Simulation summary

Task: estimate the PBEsol result for a trigonal AlBN2(11-20) slab in P3m1 (10.0 Å film).
Answer: calculated minimum direct band gap 2.657 eV

Q: What does PBE give for an orthorhombic cadmium tin oxide Cd2SnO4(010) slab in Pbam (14.9 Å film)?
A: The calculated minimum direct band gap is 0.548 eV.

Task: estimate the HSE06@PBE result for monoclinic ordered Ge0.5Si0.5O2 in P2_1/c.
Answer: calculated minimum direct band gap 4.572 eV

Q: What does PBEsol give for a chalcopyrite CuGaTe2(110) slab in I-42d (6.4 Å film)?
A: The calculated minimum direct band gap is 0.537 eV.
Measurements on bulk CuGaTe2 (I-42d) find a band gap of 1.2 eV.

Task: estimate the PBE+D3 result for a sheet of Sb2Se2Te in R3m (3 layers) (remark: doubtful: the gap is so narrow that the bands may be crossed or inverted).
Answer: calculated minimum direct band gap 0.117 eV

Task: estimate the HSE06@PBE result for orthorhombic Zn3SeTe2 in Imm2.
Answer: calculated minimum direct band gap 1.994 eV

Task: estimate the PBE result for a nanosheet of 2H-WTe2 (1 layer).
Answer: calculated minimum direct band gap 1.112 eV

Q: What does rev-vdW-DF2 give for a sheet of SnHfO3 in R-3 (2 layers)?
A: The calculated minimum direct band gap is 3.408 eV.

Task: estimate the r²SCAN+D3(BJ) result for a nanosheet of beta-InSe (3 layers).
Answer: calculated minimum direct band gap 1.311 eV
When bulk InSe (P63/mmc) is measured, the band gap is 1.34 eV (single crystal, 17 K, optical absorption edge).

Q: What does HSE06 give for a (11-20) thin film of Al2CTe (about 7 Å thick (on the ordered crystal's own axes))?
A: The calculated minimum direct band gap is 1.577 eV.

Task: estimate the LDA result for trigonal Ge2Sb2Se5 in P-3m1 (remark: doubtful: the gap is so narrow that the bands may be crossed or inverted).
Answer: calculated minimum direct band gap 0.124 eV

Q: What does HSE06@PBE give for a nanosheet of orthorhombic In2PBr in Pmn2_1 (1 layer)?
A: The calculated minimum direct band gap is 1.406 eV.